crystal & space group & case & functional & remark & result & measured \\
\hline
Mg$_{3}$CdZn$_{2}$O$_{6}$ & P3m1 & - & SevenNet-l3i5 (machine-learned potential) & - & enthalpy of formation -1.94 eV atom⁻¹ & - \\
Pb$_{2}$SSe & P4mm & - & rev-vdW-DF2 & - & average volume per atom 28.0 Å3/atom & - \\
half-Heusler titanium cobalt antimonide & - & ε$_{biax}$ = -2.4% in the (111) plane & PBE & - & lowest zone-center optical phonon frequency (negative if imaginary) 234.6 cm-1; direction-averaged optical dielectric constant 20.09; long-wavelength refractive index n$_{∞}$ averaged over polarisation directions 4.483 & - \\
RuNiGe$_{2}$ & P2$_{1}$/m & - & PBEsol & - & density of states within about 0.2 eV of the Fermi energy 0.413 states/eV per atom & - \\
ZrTiGe$_{2}$ & Pmn2$_{1}$ & lattice fixed to that of ZrTiSi$_{2}$ & r²SCAN & - & calculated energy gap 0.00 eV & - \\
GeS (germanium monosulfide) & Cmcm & - & LDA & - & enthalpy of formation -0.34 eV atom⁻¹ & GeS (orthorhombic, Pnma): formation enthalpy -69 kJ/mol \\
t-zirconium dioxide & - & - & LDA & - & calculated energy gap 3.88 eV & band gap 5.8 eV (tetragonal) \\
B2 RuAl & Pm-3m & +2% biaxial strain in the (111) plane & rev-vdW-DF2 & without LO-TO splitting & highest Γ-point phonon frequency 319 cm-1 & - \\
rhombohedral potassium niobium oxide & - & - & MACE-MPA-0 (machine-learned potential) & - & enthalpy of formation -2.60 eV atom⁻¹ & KNbO3 (orthorhombic perovskite, Amm2): formation enthalpy -1336 kJ/mol (powder, 298 K, oxide melt solution calorimetry with thermochemical cycle) \\
Bi$_{2}$InSbS$_{6}$ & R3m & - & rVV10 & - & electron band mass 0.22 mₑ & - \\
Ni$_{2}$H & R$\bar{3}$m & +1% axial strain in the [0001] direction & BLYP & - & density of states within about 0.2 eV of the Fermi energy 1.150 states/eV per atom; avg. Fermi velocity v$_{F}$ 2.149 10⁵ m/s; spin polarization P close to the Fermi level -50.03 %; largest on-site spin moment 0.191 μ_B & - \\
TaAl & Pm$\bar{3}$m & - & PBE & - & calculated energy gap 0.00 eV & TaAl (phase not stated): band gap 0 eV (metallic, no gap) \\
TaNbMoP$_{3}$ & R3 & ε$_{biax}$ = +1.6% in the (10$\bar{1}$0) plane & PBEsol & - & average volume per atom 15.3 Å3/atom & - \\
MoAl$_{2}$ & I4$_{1}$/amd & - & SevenNet-l3i5 (machine-learned potential) & - & average volume per atom 15.3 Å3/atom & - \\
ZrTiO$_{4}$ (zirconium titanate) & Cm & - & PBEsol & - & lattice constant a 12.69 Å; b-axis length 3.859 Å; c-axis length 6.784 Å; theoretical density 4.242 g cm⁻³; average nearest-neighbor distance ⟨d$_{NN}$⟩ 1.908 Å; β (conventional cell) 106.8 degrees & ZrTiO4 (orthorhombic, Pbcn): density 5.15 g/cm³ (theoretical density from unit cell) \\
Mg$_{2}$Cd$_{2}$CaZnO$_{6}$ & Cm & - & LDA & doubtful: it includes the strain energy of another functional's geometry & enthalpy of formation -2.18 eV atom⁻¹ & - \\
WCr3O8 & Cmmm & - & PBEsol & - & lattice constant a 6.332 Å; b-axis length 6.469 Å; c-axis length 5.851 Å; theoretical density 6.483 g cm⁻³; average nearest-neighbor distance ⟨d$_{NN}$⟩ 1.912 Å; distance from chromium to the closest atom in its first coordination shell 1.896 Å & - \\
In$_{2}$GaP$_{3}$ & I$\bar{4}$m2 & ε$_{biax}$ = -1% in the (001) plane & r²SCAN & - & strain energy per atom 1.671 meV atom⁻¹; mean in-plane stress σ$_{∥}$ (positive = tensile) -1.107 GPa & - \\
In$_{5}$AlAs$_{6}$ & Cm & - & PBE & - & average volume per atom 28.5 Å3/atom & - \\
BiSbS$_{3}$ & C2 & ε$_{biax}$ = +1.2% in the (100) plane & CHGNet 0.3.0 (machine-learned potential) & doubtful: it relaxed to a cell whose proportions differ from the given one's by over 8% & average volume per atom 26.4 Å3/atom & - \\
Sn3PbSi & R3m & - & PBE & - & theoretical density 5.704 g cm⁻³; average nearest-neighbor distance ⟨d$_{NN}$⟩ 2.763 Å; lattice constant a 4.572 Å; c-axis length 57.07 Å; avg. NN distance at the Pb site (4 neighbors) 2.879 Å & - \\
MgPbZr$_{2}$S$_{6}$ & Pmm2 & - & PBEsol & - & hole effective mass (harmonic mean over directions) 0.917 mₑ & - \\
Mo3WSe8 & Pmm2 & +0.75% biaxial strain in the (010) plane & CHGNet 0.3.0+D3(BJ) (machine-learned potential) & - & strain energy per atom 1.230 meV atom⁻¹; mean in-plane stress σ$_{∥}$ (positive = tensile) 1.298 GPa & - \\
Al$_{5}$P$_{4}$As & Imm2 & - & HSE06@PBE & - & calculated smallest valence-to-conduction band gap at the same k-point 2.199 eV & - \\